* trigonal ordered In0.5Al0.5N (P3m1): GGA-PBE volume 13.2 Å³ per atom
* wurtzite ZnSe: LDA volume 21.6 Å³ per atom; vs expt.: volume 22.39 Å³/atom (diffraction)
* MnP-type PdSi (Pnma): r²SCAN volume 14.8 Å³ per atom; vs expt.: volume 14.65 Å³/atom (diffraction)
* orthorhombic VMo2WS8 (Pmm2), (001)-plane biaxial strain: +4.5%: GFN1-xTB (tight binding) volume 18.1 Å³ per atom